Calculated properties

compound & symmetry & measured & functional & result \\
\hline
Hf2TiMoN4 & P2/m & - & r2SCAN+SOC & formation energy from the elements -1.51 eV/atom \\
h-BN & P63/mmc & BN (hexagonal (layered), P63/mmc): smallest direct gap 6.42 eV (film, 300 K, photocurrent excitation spectroscopy) & RS-DDH & theoretical lowest direct bandgap 6.823 eV \\